Simulation summary

compound, symmetry, method, unit-cell parameter a [Å], unit cell dimension b [Å], c lattice constant [Å], expt.
Ca2Ge, "Pnma, no. 62", r2SCANh, 7.666, 4.834, 9.011, "a = 7.734, b = 4.834, c = 9.069 Å (diffraction, on the paper's own axes)"